DFT results

At the PBE+D3(BJ) level, Ga2AlN3 (space group P3m1) (+1.6% biaxial strain in the (10-10) plane, other dimensions held) shows a calculated lowest direct bandgap of 2.206 eV. In the lab, Ga2AlN3 (alloy, P63mc) shows a band gap of 4.09 eV (film, photoluminescence peak).
At the GGA-PBE level, Li2TaNbO6 (space group No. 5) ((001)-plane biaxial strain: -4.5%, cell clamped out of plane) shows a strain energy of 46.54 meV atom⁻¹ and an average in-plane stress (tensile positive) of -13.96 GPa.
According to DFT-LDA, Si5C3Ge2 (space group No. 44) (P = 6 GPa) has an a-axis length of 3.049 Å, a b of 3.543 Å, a unit cell dimension c of 25.16 Å, a ρ_calc of 3.931 g/cc, a mean NN distance of 1.983 Å and a minimum first-shell distance around C of 1.831 Å.
According to revPBE, TiTaC2 (space group No. 123) has a DOS near EF (about ±0.2 eV) of 0.301 states/eV per atom, a Fermi-surface average of vF of 6.753 10⁵ m/s, a Hill-averaged shear modulus GH of 215.2 GPa, a VRH Young's modulus of 516.1 GPa, an elastic stiffness c11 of 562.8 GPa and an elastic stiffness c12 of 178.8 GPa.
According to RPBE+D3, GeSiO4 (space group No. 4) has a mh* (harmonic average over directions) of 2.697 mₑ.
According to GW (G0W0 from PBE), InP (biaxially strained by -1.5% in the (001) plane) has a calculated band-gap energy of 1.24 eV. As measured, unstrained InP (cubic (-43m), F-43m) has a band gap of 1.35 eV.
At the GGA-PBE level, W3Pt (space group No. 221) shows a DOS near EF (about ±0.2 eV) of 0.743 states/eV per atom and a Fermi-surface average of vF of 6.278 10⁵ m/s.
According to r²SCAN, B5P3AsSb (space group R3m) has a heat of formation of -0.14 eV atom⁻¹.
At the GGA-PBEsol level, rock-salt CsH (space group Fm-3m) shows an εs of 9.7.
At the HSE06@PBE level, Ga2AlPAs2 (space group No. 44) (uniaxially strained by +2.4% along [001]) shows a calculated lowest direct bandgap of 1.685 eV.
At the GGA-PBEsol level, MgZnO2 (space group No. 8) (Cm chemical order, 44% hetero-pairs) shows a ΔE relative to the Cm ordered structure (56% unlike pairs) of 1.304 meV atom⁻¹.
At the SevenNet-l3i5 (machine-learned potential) level, rock-salt PaC shows an atomic volume of 16.5 A^3/atom.
At the GGA-PBE level, InGaSbAs (space group No. 156) (remark: without LO-TO splitting) shows a highest-frequency Γ mode without LO–TO splitting of 227 cm⁻¹.
At the GGA-PBE level, VTaCSi (space group No. 160) (biaxially strained by +1.2% in the (0001) plane) shows an a-axis length of 3.077 Å, a unit cell dimension c of 19.23 Å, a ρ_calc of 8.594 g/cc, a mean NN distance of 2.235 Å, a minimum first-shell distance around Ta of 2.176 Å and a longest Ta–neighbour distance in the first coordination sphere of 2.176 Å.
At the r²SCAN level, NbP (space group I41md) shows a lowest q = 0 optical phonon frequency ν_opt (minus sign if imaginary) of 184.0 cm⁻¹.
At the GGA-PBE level, antifluorite Li2Se ((110)-plane biaxial strain: +1.5%, cell clamped out of plane) (remark: without LO-TO splitting) shows a highest-frequency Γ mode without LO–TO splitting of 329 cm⁻¹.
According to GGA-PBEsol, SrSnZr2O6 (space group P4/mmm) (at 4 GPa) has an atomic volume of 13.7 A^3/atom.
At the r2SCAN+rVV10 level, Cd2AsBr (space group No. 156) shows a calculated band-gap energy of 0.00 eV.
At the GGA-PBE level, PtNi2 (space group No. 139) (uniaxially strained by +0.8% along [110]) shows an atomic volume of 12.6 A^3/atom.
At the GW (G0W0 from PBE) level, K3Sb (space group No. 194) shows a calculated band-gap energy of 0.83 eV. When K3Sb (P63/mmc) is measured, the band gap is 1.1 eV (α).
According to GGA-PBEsol, AlPb2NbO6 (space group No. 25) has a heat of formation of -2.25 eV atom⁻¹.
At the PBE+D3(BJ) level, vacancy-ordered double perovskite Cs2SnCl6 (space group No. 225) (biaxially strained by -3% in the (110) plane) (remark: doubtful) shows a mh* (harmonic average over directions) of 2.020 mₑ.
According to MACE-MPA-0 (machine-learned potential), In2AlSb3 (space group No. 156) has an atomic volume of 34.0 A^3/atom.
According to GGA-PBEsol, VWTaC3 (space group No. 156) has a DOS near EF (about ±0.2 eV) of 0.478 states/eV per atom.
According to GFN1-xTB (tight binding), AlGa3N4 (space group No. 156) (uniaxial strain ∥ [11-20]: -2.25%, transverse dimensions constant) (remark: without LO-TO splitting) has a highest-frequency Γ mode without LO–TO splitting of 533 cm⁻¹.
According to r²SCAN, Ca2ZrNbO6 (space group No. 87) has an atomic volume of 12.8 A^3/atom.
According to WC, Sn2WSiO8 (space group R3m) (at 0.5 GPa) has an atomic volume of 27.0 A^3/atom.
According to GGA-PBE, Si3P4 (space group No. 176) has an atomic volume of 21.8 A^3/atom.
At the DFT-LDA level, BaAu2ZrSe4 (space group Imm2) (remark: doubtful: it includes the strain energy of another functional's geometry) shows a heat of formation of -0.66 eV atom⁻¹.
According to GGA-PBEsol, MnCoB8 (space group No. 10) has a net magnetization of 0.08 μB/atom.
According to r²SCAN, L10 PtPd has a DOS near EF (about ±0.2 eV) of 1.811 states/eV per atom.
According to DFT-LDA, Sc2CoIrO6 (space group No. 12) has a calculated lowest direct bandgap of 0.390 eV.